hexagonal FeMnP, neutral vacant P site (VP) (next to 3 Fe and 6 Mn), 27-atom cell | PBEsol+DMFT | largest lasting magnetic moment of any d shell in the paramagnetic regime: 2.977 Bohr magnetons | largest equal-time local magnetic moment of any d shell: 3.256 Bohr magnetons
FeRe₄Si₃ [I4/mcm] | revTPSS | density of states N(E) averaged over approximately EF ± 0.4 eV: 0.732 states/eV per atom | spin polarization ratio near the Fermi energy: -12.57 % | largest single-site spin moment (m_max): 2.043 Bohr magnetons
trirutile Ta₂ZnO₆, S at the O position (SO) (site 1 of 2), 4.17% S | DD-PBE0+SOC | computed largest eigenvalue gap in the neighborhood of the Fermi level: 3.751 eV | computed ε(lowest unoccupied) − ε(highest occupied): 3.751 eV; vs experimental value: undoped Ta2ZnO6 (Pbcn): band gap 4.36 eV
Cu3Au-type Pt₃Cr, Cu at the Pt position (CuPt), 1 in 24 | SevenNet-l3i5 (machine-learned potential) | substitutional energy: 0.64 eV
tetragonal zircon VBiO₄ [I4₁/amd] | PBEsol+U | computed largest eigenvalue gap in the neighborhood of the Fermi level: 2.861 eV | computed ε(lowest unoccupied) − ε(highest occupied): 2.861 eV
GaRh₉W₂ [P4/mmm], In at the Ga position (InGa), 1 in 4 | r²SCAN | a-axis lattice constant: 3.834 Å | length of lattice vector c: 11.52 Å | mean distance between the dopant and its 12 nearest neighbours: 2.786 Å | lattice volume change on a per-atom basis: 0.803 %
TiMnIrSn [F-43m], (110) surface, 8.7 Å film | MGGAC (remark: doubtful) | largest single-site spin moment (m_max): 4.185 Bohr magnetons
AlRe₈Ti₃ [P3m1] | r²SCAN | formation energy: -0.21 eV/atom
Al₂Fe₃Si₃ [P-1], Ru at the Al position (RuAl) (15-fold site), 1 in 8 | HSE06 | computed largest eigenvalue gap in the neighborhood of the Fermi level: 0.588 eV | computed ε(lowest unoccupied) − ε(highest occupied): 0.000 eV; vs experimental value: undoped Al2Fe3Si3 (P-1): band gap 0.18 eV (polycrystal, Arrhenius plot of resistivity)
AgPd₅Ca₆ [Cmmm], neutral vacant Pd site (VPd) (site 3 of 3), 36-atom cell, from the pure elements | HSE06 (remark: doubtful: it includes the strain energy of another functional's geometry) | E_f: 1.46 eV
MoW₂Ta(1 1 0) surface [F-43m], 9.0 Å film | PET-OMat-S (machine-learned potential) | surface energy σ: 2.98 J/m2
TaVGa [Imma] | PBEsol+SOC | density of states N(E) averaged over approximately EF ± 0.4 eV: 0.767 states/eV per atom
Zn₃CdO₄ [Pm], Y at the Zn position (YZn) (site 2 of 3), 1 in 12 | r²SCAN | a-axis lattice constant: 5.429 Å | unit-cell parameter b: 3.346 Å | length of lattice vector c: 5.876 Å | mean distance between the dopant and its 4 nearest neighbours: 2.139 Å | lattice volume change on a per-atom basis: 3.301 %
HgCr2Se4 [Fd-3m], neutral Se vacancy, 28-atom cell | PBEsol | density of states N(E) averaged over approximately EF ± 0.4 eV: 0.215 states/eV per atom | spin polarization ratio near the Fermi energy: 83.78 % | total magnetic moment per cell: 23.96 Bohr magnetons | largest single-site spin moment (m_max): 2.980 Bohr magnetons
SrKBr₃ [Cmcm] | SevenNet-l3i5 (machine-learned potential) | lowest zone-center optical phonon frequency (negative if imaginary): 22.70 cm^-1
Ca4Sn2N [I41/amd], (001) surface, 21.5 Å film | r²SCAN | average nearest-neighbor distance: 2.633 Å | distance between the top and bottom atomic planes of the slab: 19.36 Å | minimum nearest-neighbour distance: 2.275 Å
Rh₄TiZr₃ [P4/mmm] | PET-OMAD-S (machine-learned potential) | lowest zone-center optical phonon frequency (negative if imaginary): 44.60 cm^-1
La2MnAu3Ge4 [P-4m2], neutral Au-on-Ge antisite (site 2 of 3), 30-atom cell | HSE06 | density of states N(E) averaged over approximately EF ± 0.4 eV: 0.264 states/eV per atom | spin polarization ratio near the Fermi energy: 9.16 % | total magnetic moment per cell: 12.93 Bohr magnetons | largest single-site spin moment (m_max): 4.318 Bohr magnetons
YSc2RhAl3Si2 [Amm2], neutral Al-on-Y antisite, 36-atom cell | r²SCAN | average displacement of first-nearest-neighbor atoms away from the defect site: -0.041 Å | maximum host-atom displacement: 0.199 Å
AgCuZn₂ [Imma] | r²SCAN | mean separation ⟨d⟩ between copper and its 12 closest neighbors: 2.715 Å
WMn2 [P63/mmc], Mo substituting for Mn (site 1 of 2), 1 in 24 | SOGGA | density of states N(E) averaged over approximately EF ± 0.4 eV: 1.274 states/eV per atom
Pd₄Sr₂PSb₃ [P-4m2] | r2SCAN+SOC | density of states N(E) averaged over approximately EF ± 0.4 eV: 0.464 states/eV per atom
Ti3Mn8Ga [P3m1], V substituting for Ti (next to 1 Ga, 12 Mn and 3 Ti), 1 in 9 | r²SCAN | a-axis lattice constant: 4.668 Å | length of lattice vector c: 7.705 Å | mean distance between the dopant and its 16 nearest neighbours: 2.763 Å | lattice volume change on a per-atom basis: -0.564 %
Hf2ZrVSe8 [P2/m] | rVV10 | a-axis lattice constant: 6.467 Å | unit-cell parameter b: 3.726 Å | length of lattice vector c: 12.26 Å
AgC₂O₂ [P2₁/c], P at the C position (PC) (site 2 of 2), 12.5% P | HSE06 | computed largest eigenvalue gap in the neighborhood of the Fermi level: 0.479 eV | computed ε(lowest unoccupied) − ε(highest occupied): 0.000 eV
HfPdSi [P-62m] | PBEsol | elastic constant C33: 262.3 GPa | elastic constant C44: 115.2 GPa | Poisson's ratio (Voigt–Reuss–Hill average): 0.297 | longitudinal wave speed cL in a polycrystal: 5.192 km s⁻¹ | S-wave velocity of the polycrystalline material: 2.791 km s⁻¹ | ΘD (elastic): 369.6 K
Bi₂CaLi₂Na₂ [R-3m] | HSE06 | computed largest eigenvalue gap in the neighborhood of the Fermi level: 0.929 eV | computed ε(lowest unoccupied) − ε(highest occupied): 0.929 eV
BGO (Bi₄Ge₃O₁₂), Ag at the Ge position (AgGe), 1 in 6 | HLE17 | total magnetic moment per cell: 0.999 Bohr magnetons | largest single-site spin moment (m_max): 0.086 Bohr magnetons
BiSnAu(1 1 0) surface [F-43m], 12.1 Å film | vdW-DF-cx (remark: doubtful: it includes the strain energy of another functional's geometry) | surface energy σ: 0.64 J/m2
Al₂Rh₃W [P4/mmm] | r2SCAN-L | density of states N(E) averaged over approximately EF ± 0.2 eV: 0.325 states/eV per atom
Zr3NbCo8 [R3m] | r2SCAN+rVV10 | density of states N(E) averaged over approximately EF ± 0.4 eV: 1.218 states/eV per atom
Al₅Fe₆Mn, (010)-oriented slab, about 12 Å thick ({110} on the underlying cubic axes), with Mg for the outermost Al | r²SCAN (remark: doubtful) | work function φ: 3.73 eV